First-principles data

Formula, Symmetry, System, Theory, Remark, Result, experimental value
tetragonal lanthanum tin oxide La6Sn3O2, I4/mmm, -, r2SCAN+rVV10, -, atomic volume 28.9 A^3/atom, -
rhombohedral intermetallic Ti2Ta2In, R-3m, -, r2SCAN meta-GGA, -, bulk modulus 134 GPa, -
monoclinic silver copper tin telluride AgCuSnTe3, P21/m, (001) surface plane, RPBE, relaxed again to a volume 11% larger than its try's, Ead of H using RPBE 0.248 eV, -
hexagonal tantalum tungsten nitride TaWN2, P-6m2, -, r2SCAN meta-GGA, -, particle elongation (Gibbs–Wulff construction) 1.04; flatness of the crystal's equilibrium form 1; area fraction of the dominant facet family in the Wulff shape 40 %; surface energy weighted by Wulff facet area fractions 1.981 J/m2; formation energy of a 5 nm nanoparticle -0.556 eV per atom; sphericity of the equilibrium crystal shape 0.94, -
tetragonal ordered Hg0.75Zn0.25Se, I-42m, (110) surface plane, r2SCAN+rVV10, -, surface energy 0.36 J/m2, -
monoclinic calcium titanium oxide Ca2Ti3O8, C2/m, -, DD-r2SCANH, -, offset of the lowest direct gap above the band gap computed with DD-r²SCANH 0.21 eV, -
hexagonal intermetallic BaAl5, P6/mmm, (11-21) surface plane, DFT (PBEsol), -, surface energy 0.85 J/m2, -
triclinic lanthanum iridium silicide La27Ir17Si, P1, (001) surface plane, r2SCAN meta-GGA, -, surface energy 0.84 J/m2, -
monoclinic gadolinium aluminum germanide Gd2AlGe6, C2/m, -, r2SCAN meta-GGA, -, atomic volume 20.4 A^3/atom, -
Ca3V2O8, C2/c, -, r2SCAN meta-GGA, -, bulk modulus 99 GPa, "Ca3V2O8 (trigonal whitlockite-related, R3c): bulk modulus = 69 GPa (296 K, high-pressure synchrotron powder XRD)"
hexagonal Ba3Te2O9, P63/mmc, gap: HSE06, the Bethe-Salpeter equation (on r2SCAN's bands), -, lowest singlet exciton binding energy from the Bethe–Salpeter equation 0.828 eV; energy offset ΔE of the lowest optically bright exciton from the lowest singlet state 569 meV; energy spacing from the lowest singlet exciton (S1) to the first nondark one 205 meV; total oscillator strength of the lowest bright exciton 1.23 per nm³; lowest bright exciton oscillator strength for optimally polarised light 3.7 per nm³; exciton singlet–triplet splitting 231.3 meV, -
monoclinic Pr3AsS5Cl2, Cc, -, r2SCAN+rVV10, 4f moments left out, magnetization M 0.00 Bohr magnetons per atom, -
alpha-PtO2, P-3m1, -, HSE06 hybrid DFT, -, calculated band gap Eg 2.91 eV, "PtO2 (P-3m1): band gap = 1.8 eV (nanostructure, quoted from Jin et al.)"
Sr6ZrO8, Fm-3m, -, r2SCAN+rVV10, -, E_form -3.22 eV per atom, -
Ti2MoIr, Fm-3m, -, r2SCAN+rVV10, -, E_form -0.68 eV per atom, -
monoclinic calcium molybdenum oxide Ca3MoO6, P21/c, -, r2SCAN meta-GGA, -, E_form -2.93 eV per atom, -